Within HSE, tetragonal barium iron niobate (Ba2FeNbO6) (P4/mmm) (P4/mmm ordering, 67% unlike pairs) is found to have a largest local magnetic moment (spin contribution) of 4.237 μ_B.
monoclinic chromium(II) bromide (CrBr2) (C2/m) was studied in PBE0-1/3, where its largest local magnetic moment (spin contribution) equals 3.735 μ_B.
In the lab, unstrained NiWO4 (P2/c) shows an ordered moment of 2.25 μB (single crystal, for Ni, single-crystal neutron diffraction). NiWO4 (P2/c) (+2% biaxial strain in the (010) plane) was studied in LDA+U, where its largest local magnetic moment (spin contribution) equals 1.777 μ_B.
Within r2SCANh, Gd3NbO7 (C2221) is found to have a largest local magnetic moment (spin contribution) of 6.778 μ_B.